1. monoclinic CSe2 [No. 15]: r²SCAN+D3(BJ) atomic volume 29.5 Å³ per atom
2. orthorhombic CaF2 [No. 62]: GGA-PBEsol atomic volume 12.2 Å³ per atom [experiment: CaF2 (Fm-3m): volume 13.59 Å³/atom (diffraction)]
3. orthorhombic ordered MgInI0.5Br1.5Cl [No. 69]: BEEF-vdW atomic volume 30.7 Å³ per atom
4. CaAgAuIn [F-43m]: HISS atomic volume 21.5 Å³ per atom
5. trigonal ordered Cd0.75Hg0.25S0.5Te0.5 [No. 156], at 6 GPa: LDA+SOC atomic volume 25.8 Å³ per atom
6. tetragonal ordered Sc0.5In0.5N [No. 141]: PET-MAD-S 1.6 (machine-learned potential) atomic volume 11.9 Å³ per atom
7. monoclinic Rb2Zn2OSe2 [No. 12]: r²SCAN atomic volume 24.0 Å³ per atom
8. monoclinic AlSbO4 [No. 14]: r²SCAN atomic volume 10.3 Å³ per atom
9. Zn2LaAs2 [P-3m1]: r²SCAN atomic volume 22.0 Å³ per atom
10. Cd6MgTe7 [R3m]: PET-OMat-S (machine-learned potential) atomic volume 36.1 Å³ per atom
11. trigonal Na3In2GaO6 [No. 162], -2% uniaxial strain along [0001]: GGA-PBEsol atomic volume 11.8 Å³ per atom
12. Cd5S2Te3 [R3m]: GGA-PBEsol atomic volume 30.2 Å³ per atom
13. trigonal VTiSiC3 [No. 156], at 6 GPa: PET-OMat-S (machine-learned potential) atomic volume 11.4 Å³ per atom
14. monoclinic BeCdGeS2O2 [No. 5]: SCAN0 atomic volume 15.7 Å³ per atom
15. tetragonal Nb4Rh4Ga2BiSb [No. 82]: PET-MAD-S 1.6 (machine-learned potential) atomic volume 18.8 Å³ per atom
16. Be2SnGeP4 [I-4], -1% biaxial strain in the (001) plane: PET-OMat-S+D3(BJ) (machine-learned potential) atomic volume 18.0 Å³ per atom